Simulation summary

Q: What does r²SCAN give for Mg2Zn3 (Cmce)?
A: The enthalpy of formation is -0.10 eV atom⁻¹.

Q: What does HSE06 give for the barium gallium oxide Ba3Ga4O9 (#2)?
A: The computed direct band gap is 4.76 eV, the ρ is 5.15 g cm⁻³ and the energy relative to the most stable decomposition products is -30 meV/atom.

Task: estimate the G0W0 with spin-orbit coupling result for Be2Sn2AsP3 (C2).
Answer: computed VBM–CBM gap 1.63 eV

Q: What does r²SCAN give for okayamalite (Ca2SiB2O7)?
A: The ρ is 3.31 g cm⁻³, the energy relative to the most stable decomposition products is -1 meV/atom and the cohesive energy Ec is 6.50 eV atom⁻¹.

Q: What does r2SCANh give for the titanium osmium sulfide Ti15OsS32 (#12)?
A: The volume is 19.5 A^3/atom.

Task: estimate the a Pourbaix diagram (r2SCAN, with tabulated energies of ions and oxides) result for ordered W0.875Mo0.125 (#166) (pH: 1).
Answer: aqueous decomposition free energy ΔG_pbx at 0.3 V and pH 1 2.29 eV atom⁻¹, dissolved plus gaseous atom fraction on an O- and H-free basis (pH = 1, E = 0.3 V) 0.00 % and volume of O-bearing solid corrosion products normalized to the volume of material consumed (pH 1, 0.3 V) 3.3

Task: estimate the r²SCAN result for the calcium magnesium antimonide CaMg2Sb2 (#164).
Answer: energy cost of the most favourable interchange of two atoms of different species 1.56 eV

Task: estimate the r2SCAN+U result for Magnéli phase V7O13.
Answer: largest atomic magnetic moment 1.35 μ_B, saturation magnetization 0.52 T, unsigned degree of spin polarisation at EF 100 % and min(E_non-FM) − EFM 5 meV per magnetic atom

Task: estimate the r2SCAN+rVV10 result for Hg8Cd7RhTe8Se8 (P1).
Answer: magnetization M 0.00 μB per atom

Q: What does r2SCAN+rVV10 give for a neutral indium-site vacancy in In4Se3S2 (#12)?
A: The net magnetic moment of the vacancy supercell relative to the pristine supercell is 1 μ_B.

Q: What does r²SCAN give for Zr8MnCu intermetallic (#164)?
A: The G is 33 GPa and the E is 87 GPa.

Q: What does r2SCAN+rVV10 give for the (110) face of ordered MgTe0.75S0.25 (#31)?
A: The E_vac − E_VBM is 6.21 eV.

Task: estimate the r²SCAN result for the (01-15) face of hafnium zirconium nitride Hf2ZrN2 (#166) (remark: on (01−15), with the saddle 0.03 eV below the gas).
Answer: dissociative adsorption barrier of gas-phase H2 (r2SCAN) 0 eV

Q: What does r2SCAN, against HSE06's band edges give for interstitial fluorine in 9R perovskite BaSiO3?
A: The donor energy level below the bottom of the conduction band is 3.50 eV, the EA − EV is 1.81 eV and the deepest defect level measured from the nearest band edge is 1.81 eV.

Task: estimate the a fit to the RPA's screening (on r2SCAN's bands) result for the bismuth scandium sulfide BiSc3S6 (#11).
Answer: reciprocal screening length 1.30 Å⁻¹

Task: estimate the PBEsol result for ScNi2Al intermetallic (#225).
Answer: volume 13.4 A^3/atom

Task: estimate the r²SCAN result for Ba5In4Bi5 intermetallic (#104).
Answer: enthalpy of formation -0.84 eV atom⁻¹

Q: What does r²SCAN give for Sr4LaO(BO3)3 (#8)?
A: The enthalpy of formation is -3.17 eV atom⁻¹.

Task: estimate the HSEsol result for Ag4PbZn7In4Te16 (#82).
Answer: volume 31.3 A^3/atom

Q: What does the study of a defect (r2SCAN+rVV10, against HSE06's band edges) give for antimony substituting for tellurium in ordered MgTe0.5Se0.5 (#160)?
A: The defect formation enthalpy at mid-gap EF under the growth conditions most favourable to the defect is 1.23 eV.

Task: estimate the G0W0 from r2SCAN result for the mercury cadmium telluride HgCd2Te3 (#9).
Answer: one-shot GW band gap 1.05 eV

Task: estimate the r2SCAN+rVV10 result for the (321) surface of W5Si3 (I4/mcm).
Answer: E_vac − EF 4.52 eV

Q: What does RPBE give for the (11-20) face of Hf6NiAl2 intermetallic (#189)?
A: The E_ads of CO (RPBE) is -3.023 eV.

Q: What does r²SCAN give for the strontium titanium oxide Sr3Ti2O6 (#139)?
A: The compression modulus is 127 GPa.

Task: estimate the r²SCAN result for the (0001) face of zirconium nitride Zr2N (#164).
Answer: E_vac − EF 4.22 eV

Task: estimate the the study of adsorption in HSE06 (starting from r2SCAN's structures) result for the (102) surface of Ga4GeSb2Te (I-42m) (remark: at this coverage).
Answer: ΔE_H* (HSE06) 0.15 eV

Q: What does r²SCAN give for the lanthanum manganese iron silicide La2Mn3FeSi4 (#115)?
A: The degree of elongation of the equilibrium particle shape is 1.

Q: What does DD-r2SCANH with spin-orbit coupling give for AgAlSeS (#9)?
A: The computed VBM–CBM gap is 3.22 eV.

Task: estimate the r2SCAN+rVV10 result for the zirconium antimonide Zr3Sb (#223).
Answer: magnetization M 0.00 μB per atom

Task: estimate the r2SCAN+rVV10 result for the potassium cadmium telluride K6CdTe4 (#186).
Answer: G 7 GPa and E 18 GPa

Task: estimate the vdW-DF-cx result for Ta3NbSe2 (P4mm).
Answer: ρ 11.92 g cm⁻³, energy relative to the most stable decomposition products 4 meV/atom and density of states at the Fermi level 0.58 per eV per atom

Task: estimate the r²SCAN result for interstitial O in Rh17S15 (Pm-3m).
Answer: binding energy of a single interstitial O atom -0.06 eV, V(host + one O atom) − V(host) 2.3 Å3 and net spin moment change of the simulation cell after inserting one oxygen atom 0.00 μ_B